Formula & Space group & System & Functional & Remark & Result & observed \\
\hline
intermetallic MnCoNi$_6$ & C2/m, no. 12 & - & MACE-MPA-0 (machine-learned potential) & - & volume per atom 11.2 Å³/atom & - \\
ScCu$_2$InO$_4$ (scandium copper indium oxide) & C2/m, no. 12 & uniaxially strained by +2% along [001] & DFT-PBEsol & doubtful & direction-averaged optical dielectric constant 5.706; n$_∞$ (orientational average) 2.389 & - \\
SnS$_2$ (tin disulfide) & - & nanosheet, strained +3% along both in-plane axes & HSE06@PBE & - & calculated lowest direct band-gap energy E$_{dir}$ 2.651 eV & - \\
NbTi$_2$Si$_6$ (niobium titanium silicide) & C222, no. 21 & - & MACE-MPA-0 (machine-learned potential) & - & polycrystalline shear modulus in the Voigt-Reuss-Hill approximation 128.0 GPa; isotropic Young's modulus in the Voigt–Reuss–Hill (VRH) scheme 313.9 GPa & - \\
PtRhAl4 & P4/mmm & - & DFT-PBEsol & - & lattice constant a 4.283 Å; unit-cell parameter c 5.552 Å; ρ 6.618 g/cc; nearest-neighbor distance averaged over all atoms 2.543 Å; shortest Pt–neighbor distance in the first coordination shell 2.567 Å; longest Pt–X distance (X = first-shell neighbor) 2.776 Å & - \\
PbTiBr6 & R3 & - & PET-OMat-S+D3(BJ) (machine-learned potential) & - & volume per atom 32.0 Å³/atom & - \\
ordered Cd$_{0.625}$Zn$_{0.375}$S$_{0.5}$Se$_{0.5}$ & Cm, no. 8 & - & HSE06+D3(BJ) & - & calculated lowest direct band-gap energy E$_{dir}$ 1.799 eV & - \\
KZnLaH6 & P3m1 & +4.5% shear strain between [0001] and [1-100] & DFT-PBE & - & calculated VBM–CBM gap 1.54 eV & - \\
SnSSe & - & sheet & DFT-HSE06 & doubtful & ionization potential (IP) 6.53 eV & - \\
ZnSnPAs & I2$_1$2$_1$2$_1$, no. 24 & - & DFT-r2SCAN & - & average electron effective mass 0.06 m_0 & - \\
intermetallic Ru$_3$Ni & P-6m2, no. 187 & - & DFT-r2SCAN & - & bulk modulus B$_0$ 300 GPa & - \\
CaMoO$_3$ (calcium molybdenum oxide) & Cmcm, no. 63 & -4.5% biaxial strain parallel to (001), zero out-of-plane strain & DFT-PBEsol & - & calculated VBM–CBM gap 0.00 eV & - \\
GeSi$_2$ & Cm, no. 8 & uniaxially strained by +0.8% along [010] & GFN1-xTB (tight binding) & - & E(ε) − E(0) 0.472 meV/atom; applied uniaxial stress (σ > 0 for tension) 0.784 GPa & - \\
MnB$_2$ (manganese diboride) & P6/mmm, no. 191 & under +2.25% shear between [11-20] and [0001] & MACE-MPA-0 (machine-learned potential) & not the ground state & E(ε) − E(0) 2.168 meV/atom; shear stress τ 4.313 GPa & - \\
TiVO$_4$ (titanium vanadium oxide) & I-4m2, no. 119 & - & DFT-PBEsol & - & net spin moment 0.16 μB/atom & - \\
ordered HgS$_{0.5}$Se$_{0.5}$ & R-3m, no. 166 & - & TPSS & - & density of states within about 0.2 eV of the Fermi energy 0.459 states/eV per atom; average v$_F$ 5.229 10⁵ m/s & - \\
ordered Ta$_{0.5}$Nb$_{0.5}$N & P321, no. 150 & - & DFT-r2SCAN & - & calculated VBM–CBM gap 0.00 eV & - \\
SnSb2O6 & R3 & - & r2SCAN+rVV10 & - & calculated VBM–CBM gap 1.84 eV & - \\
ordered WS$_{1.75}$Se$_{0.25}$ & P3m1, no. 156 & (0001) biaxial strain, ε = +2.4% & PET-OMat-S+D3(BJ) (machine-learned potential) & - & volume per atom 18.6 Å³/atom & - \\
intermetallic NbAl & C2/m, no. 12 & - & DFT-PBE & - & volume per atom 17.2 Å³/atom & - \\
CaCdBr$_4$ (calcium cadmium bromide) & P2/m, no. 10 & uniaxially strained by -3% along [001] & PET-OMAD-S+D3(BJ) (machine-learned potential) & - & volume per atom 27.8 Å³/atom & - \\
WS3 & Pm-3m & +1.2% biaxial strain in the (111) plane & DFT-PBEsol & - & E(ε) − E(0) 2.412 meV/atom; mean biaxial stress (tension positive) 1.306 GPa & - \\
intermetallic Pt$_4$CuAl$_{10}$ & I4/mmm, no. 139 & uniaxially strained by +2.4% along [110] & SevenNet-l3i5 (machine-learned potential) & - & E(ε) − E(0) 0.800 meV/atom; applied uniaxial stress (σ > 0 for tension) 0.598 GPa & - \\
intermetallic NbMoPt$_6$ & P-6m2, no. 187 & fixed NbMoCo$_6$ cell & r2SCAN+rVV10 & - & density of states within about 0.2 eV of the Fermi energy 0.649 states/eV per atom & - \\
intermetallic CoCu & C2/m, no. 12 & - & EAM (force field) & - & polycrystalline shear modulus in the Voigt-Reuss-Hill approximation 59.30 GPa; isotropic Young's modulus in the Voigt–Reuss–Hill (VRH) scheme 154.8 GPa; Poisson's ratio (Voigt–Reuss–Hill average) 0.305; polycrystalline P-wave velocity 4.888 km s⁻¹; transverse acoustic velocity v$_T$ in polycrystalline form 2.588 km s⁻¹; Debye temperature from elastic wave velocities 381.7 K & - \\
AgPt$_3$B (silver platinum boride) & P6/mmm, no. 191 & - & PET-OMat-S (machine-learned potential) & - & E$_{form}$ -0.22 eV atom⁻¹ & - \\
ordered Sn$_{0.25}$Ge$_{0.75}$I$_2$ & P-6m2, no. 187 & - & DFT-PBE & - & average electron effective mass 0.78 m_0 & - \\
Sn$_2$BiNbO$_6$ (tin bismuth niobium oxide) & Pmm2, no. 25 & - & r2SCAN+rVV10 & - & volume per atom 16.1 Å³/atom & - \\
WC-type molybdenum phosphide & - & (0001) biaxial strain, ε = -1.5% & DFT-PBE & - & volume per atom 14.3 Å³/atom & unstrained MoP (P-6m2): volume = 14.35 Å³/atom (diffraction) \\
ordered W$_{0.5}$Mo$_{0.5}$ & Cmme, no. 67 & (010) biaxial strain, ε = -1% & DFT-PBE & without LO-TO splitting & maximum zone-center phonon frequency (no LO-TO splitting) 255 cm^-1 & - \\
Ba$_2$Hf$_2$N$_3$H$_3$ & P-4m2, no. 115 & - & DFT-PBE & - & ρ 7.385 g/cc; nearest-neighbor distance averaged over all atoms 2.271 Å; lattice constant a 4.184 Å; unit-cell parameter c 8.690 Å; average distance from the H site to its 2 nearest neighbors 2.175 Å & - \\
ordered SnS$_{1.25}$Se$_{0.75}$ & P3m1, no. 156 & (0001) biaxial strain, ε = +3% & PET-OMat-S+D3(BJ) (machine-learned potential) & - & volume per atom 24.4 Å³/atom & - \\